Calculated properties

formula, space group, case, measured, theory, remark, net spin moment [μB per atom]
L10 FeNi, -, optimized from a Cmmm geometry, "Fe0.5Ni0.5 (alloy, Fm-3m): saturation moment per atom 1.69 μB (experimental value quoted from Swartzendruber et al.)", DFT-r2SCAN, -, 1.76
Fe₅Mn₅B₄Si₂, "Cm, no. 8", (001)-plane biaxial strain: -3%, -, DFT-PBEsol, -, 0.89
L21 SnMnNi₂, -, -, saturation moment per atom 0.97 μB (low-temperature magnetization), DFT-PBE, -, 0.99
FeCu₂Ca₃O₆, "P4/mmm, no. 123", +1.5% biaxial (001) strain at constant perpendicular cell length, -, DFT-PBEsol, -, 0.28
InCo₈O₁₃, "R3̄, no. 148", -, -, PBE+U, -, 0.95
NbVO₄, "Pmma, no. 51", -, -, DFT (LDA), -, 0.27
HfVO4, P21, -, -, HSE03, -, 0.17
SrNi3V4O12, P-1, -, -, PBE+U, -, 0.10
pyrophanite (manganese(II) titanate), "R3̄, no. 148", +2% axial strain in the [0001] direction, -, SCAN, -, 0.00
PbMnTi2O6, P4/mmm, -, -, PBE+U, -, 0.50
Fe₂Lu, "Fd3̄m, no. 227", -, saturation moment per atom 0.95 μB (lower end of the range 2.85-3.00 quoted from two earlier measurements), DFT-PBEsol, -, 0.93
Ni₂PtMn, "R3̄m, no. 166", -, -, DFT-PBE, not the ground state, 1.06
CuH4VO4, P-1, -, -, rVV10, -, 0.20
CoCs₃Br₅, "I4/mcm, no. 140", (001)-plane biaxial strain: +2%, -, DFT-PBE, -, 0.33
LiCuMnF6, P42nm, -, -, PBE+U, -, 0.33
Li2FeCoO4, C2/m, -, -, DFT-PBEsol, doubtful, 0.60
H₁₂CuSnN₂O₆, "P1̄, no. 2", (100)-plane biaxial strain: -1.5%, -, MS2, -, 0.05
SnCr₃O₈, "C2/m, no. 12", under 3 GPa pressure, -, DFT-PBEsol, -, 0.50
ZnCoO₂, "R3̄m, no. 166", initial space group C2/m, -, PBE+U, -, 0.75
Co₃Pd₃FeMn, "P2/m, no. 10", -, -, DFT-PBEsol, -, 1.53
Co₁₄Cr₃Gd₂, "R3̄m, no. 166", -, -, PBE+U, -, 0.08
SnVS₄, "P3m1, no. 156", (0001)-plane biaxial strain: -0.75%, -, DFT-PBEsol, -, 0.17
Mo4AlSe8, F-43m, started as Imm2, -, DFT-PBE, doubtful: the cell's symmetry or starting geometry may have kept it from a lower structure, 0.07
Pt₂CoFe, "Cmmm, no. 65", -, -, DFT-r2SCAN, -, 1.50
L10 FePd, P4/mmm, -, "Fe0.5Pd0.5 (alloy, Fm-3m): saturation moment per atom 1.604 μB", DFT-r2SCAN, -, 1.73
SnInCo₂, "P4mm, no. 99", under 4 GPa pressure, -, DFT-PBEsol, -, 0.51
MnInCa₃O₆, "C2/c, no. 15", -, -, PBE+U, -, 0.36
KFeS2O8, C2/m, -, -, PBE+U, -, 0.00
Al₃CoIr₂, "C2/m, no. 12", +1.2% axial strain in the [010] direction, -, DFT-r2SCAN, -, 0.10
full-Heusler Co₂FeSi, -, -, "saturation moment per atom 1.492 μB (L2_1 Heusler, 5 K, SQUID magnetometry)", DFT-r2SCAN, -, 1.49
VMoSe4, P-6m2, on the lattice of TaMoSe4, -, rev-vdW-DF2, -, 0.15
CrFeSi₂, "P2₁, no. 4", "+3% [100] uniaxial strain, lateral dimensions fixed", -, DFT-PBEsol, -, 0.26